First-principles data

When InGa₂Al₃As₆ (No. 1) is calculated with PET-OMAD-S (machine-learned potential), the volume is 23.7 Å³ per atom. When In8AsPSb6 (Imm2) is calculated with SevenNet-l3i5 (machine-learned potential), the volume is 34.4 Å³ per atom. When vacancy-ordered double perovskite rubidium hexachlorotellurate (No. 225) is calculated with MACE-MPA-0 (machine-learned potential), the volume is 33.2 Å³ per atom. Experiment gives it a volume of 29.66 Å³/atom (diffraction). We ran PBE+D3(BJ) on titanium disulfide (No. 164) and found that its volume is 17.9 Å³ per atom. Experimentally, it has a volume of 18.96 Å³/atom (diffraction).